DFT results

## CuNbO₃ [R3̄c, no. 167]
MACE-MPA-0 (machine-learned potential) results
cell volume per atom: 11.6 A^3/atom
experiment: CuNbO3 (C2/m): volume 13.54 Å³/atom (diffraction)

## Ti₄Ag₂LiCu [P4mm, no. 99], periodic 1/1 multilayer
WC results
density of electronic states g(E) within roughly 0.4 eV on either side of the Fermi level: 0.614 states/eV per atom

## MoSTe [R3m, no. 160]
PBE+D3(BJ) results
incompressibility: 60 GPa

## Ba2F2BrCl [P4mm], 1 + 1 superlattice
GGA-PBEsol results
cell volume per atom: 23.5 A^3/atom

## Fe₂Sb₂PS [Pm, no. 6]
GGA-PBEsol results
density of electronic states g(E) within roughly 0.4 eV on either side of the Fermi level: 0.419 states/eV per atom
DOS spin polarization near EF: -7.17 %
largest local spin magnetic moment μ_spin: 0.650 μB

## VAsBr, sheet, two layers, turned 180°, As over a hollow
PBE+D3(BJ) results
a-axis lattice constant: 3.317 angstrom
average nearest-neighbor distance: 2.506 angstrom
thickness d from the bottommost to the topmost atom: 9.448 angstrom
centre-to-centre interlayer spacing: 6.163 angstrom

## epsilon-Ni₃N
SCAN results
calculated E_gap: 0.00 eV

## ZrWSSe₃ [P3̄m1, no. 164], periodic 2/2 multilayer
rVV10 results
density of electronic states g(E) within roughly 0.4 eV on either side of the Fermi level: 0.258 states/eV per atom

## Ca3La3Pb2 [R-3m], 2 + 2 superlattice
r2SCAN meta-GGA results
calculated E_gap: 0.00 eV

## BiSbSe₃, two-dimensional structure
PBE+D3(BJ) results
remark: doubtful
electron affinity χ: 4.95 eV

## cubic CrN
GGA-PBEsol results
remark: not the ground state
ρ_calc: 6.600 g/cm^3
average nearest-neighbor distance: 2.025 angstrom
a-axis lattice constant: 4.050 angstrom
mean separation ⟨d⟩ between chromium and its 6 closest neighbors: 2.025 angstrom
experiment: density 6.12 g/cm³ (fcc), a = 4.15 Å (B1-NaCl, bulk)

## ordered Hf₀.₂₅Zr₀.₂₅Ti₀.₅Si₀.₅Ge₀.₅ [Pm, no. 6], periodic 2/2 multilayer
r2SCAN meta-GGA results
ρ_calc: 7.082 g/cm^3
average nearest-neighbor distance: 2.576 angstrom
a-axis lattice constant: 6.811 angstrom
lattice parameter b: 3.758 angstrom
length of lattice vector c: 10.38 angstrom
conventional unit cell angle β: 90.25 deg

## TaAsP [P2/m], 1 + 1 superlattice
r2SCAN meta-GGA results
remark: doubtful: it includes the strain energy of another functional's geometry
formation energy: -0.61 eV per atom

## TaWCN [P3m1, no. 156], periodic 4/4 multilayer
SCAN results
density of electronic states g(E) within roughly 0.4 eV on either side of the Fermi level: 0.396 states/eV per atom

## WTe2, sheet
rev-vdW-DF2 results
calculated E_gap: 1.09 eV

## SiSe₂ [Ibam, no. 72]
PBE+D3(BJ) results
a-axis lattice constant: 5.856 angstrom
lattice parameter b: 9.466 angstrom
length of lattice vector c: 5.838 angstrom
ρ_calc: 3.818 g/cm^3
average nearest-neighbor distance: 2.297 angstrom
mean separation ⟨d⟩ between selenium and its 2 closest neighbors: 2.297 angstrom
experiment: a = 5.76, b = 6.03, c = 9.76 Å (diffraction, on the paper's own axes), density 3.65 g/cm³

## WS₂, two-dimensional structure, 2L, parallel orientation, S eclipsing S
PBE+D3(BJ) results
E_vac − E_VBM: 5.49 eV

## CdI₂, two-dimensional structure, untwisted bilayer, I over a subsurface I site of the other layer
GGA-PBE results
electron affinity χ: 3.89 eV

## PbSnSTe [P4/mmm, no. 123]
GGA-PBE results
cell volume per atom: 31.1 A^3/atom

## LaLuTa₂O₈ [P1̄, no. 2], periodic 2/2 multilayer
SevenNet-0 (machine-learned potential) results
polycrystalline shear modulus in the Voigt-Reuss-Hill approximation: 55.07 GPa
VRH-averaged elastic modulus E: 145.6 GPa
ν_VRH: 0.322
longitudinal sound velocity vl (polycrystalline): 4.959 km/s
S-wave velocity of the polycrystalline material: 2.539 km/s
Debye temperature from elastic constants: 359.9 K

## cubic SrCl₂
GGA-PBE results
longitudinal sound velocity vl (polycrystalline): 4.159 km/s
S-wave velocity of the polycrystalline material: 2.102 km/s
Debye temperature from elastic constants: 228.5 K
experiment: longitudinal speed of sound 4.122 km/s (fluorite), transverse speed of sound 2.25 km/s (195 K, orientational average), Debye temperature 224 K (fluorite, calorimetric, from low-temperature specific heat)

## ordered In₀.₅Ga₀.₅S₀.₅Se₀.₅, two-dimensional structure, double layer, interlayer rotation 180°, Se at the Ga top site
PBE+D3(BJ) results
E_vac − E_VBM: 5.88 eV

## Co2PdPtNi2 [P3m1], 1 + 1 superlattice
PW91 results
remark: doubtful: it includes the strain energy of another functional's geometry
formation energy: 0.07 eV per atom

## HfSi₂C₃ [P6₃mc, no. 186]
TPSS results
calculated E_gap: 0.89 eV